According to r2SCAN, with faces that a learned potential relaxed and DFT didn't, Ba<sub>2</sub>H<sub>3</sub>I (P-3m1) (face: (0 0 1)) has an E<sub>f</sub> (5 nm NP, from slabs relaxed by MLIP, not DFT) of -0.970 eV atom⁻¹.
At the r2SCAN+rVV10 level, Be<sub>9</sub>Br<sub>2</sub>Se<sub>2</sub>Te<sub>6</sub> (Pmm2) shows a formation energy per atom of -0.63 eV atom⁻¹.
According to r2SCAN+U ΔSCF estimate, scaled to measurement, KNaO<sub>3</sub>Si (P2<sub>1</sub>) (site: K) has an estimated position of the lowest-energy 4f–5d absorption of divalent europium of 3.07 eV.
According to the study of doping limits (r2SCAN+rVV10, against HSE06's band edges), SrCaBe4As4 (P4/mmm) has a p-type Fermi-level pinning energy above the valence-band maximum of -0.79 eV and an upper limit of the Fermi level under n-type doping, measured down from the CBM of 0.39 eV.
According to VASP (PBEsol, Makov-Payne), fourfold-coordinated vacancy next to Sn and Nb in polar HfO<sub>2</sub> at Δμ(O) = −3.9 eV has a thermal trap depth of the first electron of 2.55 eV, an optical trap depth of the first electron of 3.71 eV and an effective electron correlation energy U of -0.451 eV.
According to our DFT code (r2SCAN), magnesium-doped CuGaO<sub>2</sub> containing 5 mol% CuAlO<sub>2</sub>, with a dopant concentration of 10^19.6 cm⁻³, after growth in 10^0 bar of hydrogen at 650 °C, copper share 1 and anion share 0.5 followed by annealing at 500 °C (remark: hydrogen from H2 or its compound with the anion, whichever gives it the lower chemical potential) has a log₁₀(p/cm⁻³) of 18.92 and a thermodynamic supersaturation of -0.714 eV.
At the r2SCAN+rVV10, averaged at 300 K level, YInF6 (Amm2) shows a mean hole effective mass m<sub>h</sub>* of 7.96 m_0.
At the r2SCAN+rVV10 level, InNdTe<sub>4</sub> (P4/nbm) shows a crystallographic density D<sub>x</sub> of 6.38 g/cm³ and a ΔE vs. competing phases of 153 meV atom⁻¹.
At the r2SCAN+rVV10 level, TlCuThSe3 (Cmcm) shows a crystallographic density D<sub>x</sub> of 7.57 g/cm³, a ΔE vs. competing phases of -23 meV atom⁻¹ and an energy of cohesion of 4.71 eV atom⁻¹.
At the r2SCAN+rVV10 level, LiMgPdSb (F-43m) shows a formation energy per atom of -0.60 eV atom⁻¹.
According to HSE (33% exact exchange) with PBEsol spin-orbit shift, CuBr grown at 190 °C with anion share 1, incorporating 10% CuI and 10^16.5 lithium atoms per cm³ has an acceptor level above the valence band maximum of 0.229 eV.
At the DD-RSH-CAM level, beta-Li<sub>3</sub>O<sub>4</sub>V shows a theoretical VBM–CBM gap of 8.24 eV. Experimentally, it has an optical gap of 3.87 eV (single crystal, UV-visible transmission edge).
At the r²SCAN level, α-GaHO<sub>2</sub> (Pnma) shows a net magnetization of 0.00 μB per atom.
At the HSE level, ordered Sn<sub>0.5</sub>Ge<sub>0.5</sub>O (P2<sub>1</sub>) shows a theoretical minimum vertical gap between the valence and conduction bands of 3.05 eV.
At the VASP (PBEsol) level, AlP–InP alloy (47% InP) doped with Mg to 10^19.3 cm⁻³, grown at 720 °C, anion share 0.9 and a hydrogen partial pressure of 10^−1 bar, with a post-growth anneal at 550 °C shows a log₁₀(p/cm⁻³) of 19.10, a common logarithm of the solubility per cubic centimeter of 17.62 and a thermodynamic supersaturation of 0.452 eV.
According to r2SCAN+rVV10, the (331) surface plane of fluorite-type N<sub>2</sub>U has a surface formation energy of 1.82 J/m^2.
At the DFT code (PBEsol) level, InP: the InP(110) surface with 2 O and 1 S added, structure dc6c6b shows an energy referenced to the starting point of -2.10 eV.
According to r²SCAN, Li<sub>2</sub>O<sub>5</sub>Si<sub>2</sub> (Ccc2) has an electronic dielectric permittivity ε<sub>el</sub> (r2SCAN meta-GGA) of 2.41.
At the r²SCAN level, AcCuSi<sub>3</sub> (I4mm) shows an atomic volume of 18.8 Å3/atom.
According to our DFT code (PBEsol), AlN: AlN with 1 C, 1 Si and 2 H added, and 1 Al and 1 N removed, structure d2905c has an energy referenced to the starting point of -1.06 eV.
At the r2SCAN+rVV10 level, the (111) surface plane of BRh<sub>3</sub>Zr (Pm-3m) shows a surface formation energy of 2.59 J/m^2.
At the DFT code (PBE-D3) level, SiHF<sub>2</sub>N(C(C)(C)C)₂ at 200 °C shows an energy of the transition state on the oxide of 0.05 eV and a reaction energy E<sub>rxn</sub> on the oxide substrate of -0.98 eV.
According to r²SCAN, Cu<sub>3</sub>S<sub>6</sub>Zn<sub>4</sub> (P3m1) has an atomic volume of 18.1 Å3/atom.
According to r²SCAN, HKSeSi (C2/m) has a formation energy per atom of -0.69 eV atom⁻¹.
According to r2SCAN+rVV10, CaI<sub>2</sub> (P-3m1) has an atomic volume of 40.2 Å3/atom.
According to r²SCAN, Lu<sub>5</sub>Pt<sub>2</sub>Sn (I4/mcm) has a formation energy per atom of -0.99 eV atom⁻¹.
According to HSE (33% exact exchange) with Kumagai-Oba correction, a crystal of AlSb with zinc doping of 10^18.5 per cm³, thermally annealed at 350 °C following 530 °C growth at anion share 0.5 under hydrogen at 10^−3 bar has an acceptor level above the valence band maximum of 0.0337 eV.
At the r²SCAN level, IrLi<sub>2</sub>Rh (P-3m1) (face: (0 0 1)) shows an average surface energy of the equilibrium crystal shape of 1.58 J/m^2, a percentage area of the main crystallographic form in the equilibrium habit of 38 %, a flatness of the crystal's equilibrium form of 1.17, a Wulff shape elongation of 1, a sphericity of the Wulff shape of 0.92 and a 5 nm particle formation energy of -0.047 eV atom⁻¹.
At the r²SCAN level, Cs<sub>3</sub>GdO<sub>5</sub>Rb<sub>4</sub> (P1) (remark: the magnetic order is undecided) shows a net magnetization of 0.54 μB per atom.
At the RPBE level, the (210) surface plane of MgNdSn (Pnma) shows a DFT (RPBE) adsorption energy for H* of -0.40 eV, a RPBE adsorption energy of CH<sub>3</sub> of 0.65 eV and an energy of adsorption of H minus that of CH<sub>3</sub> using the Hammer–Hansen–Nørskov revised PBE (RPBE) functional of -1.05 eV.
At the DFT code (LDA) level, TiN-gated GaN with a 9-monolayer nitride barrier (layer sequence 7×Al, 2×Ga) and In in channel monolayer 2 at strain ε = −1% (remark: planes in order from the GaN) shows a two-dimensional carrier density n<sub>2D</sub> of 10.8 10¹²/cm², a mean value of the barrier height of 2.01 eV, a lowest buckling distance among the nitride planes of 0.57 Å, an electron gas depth of 3.51 Å and an energy spacing of the quantised sub-bands of 0.921 eV.
At the r²SCAN level, the (11-23) surface of Re4As6Se3 (R3m) shows a surface formation energy of 1.02 J/m^2.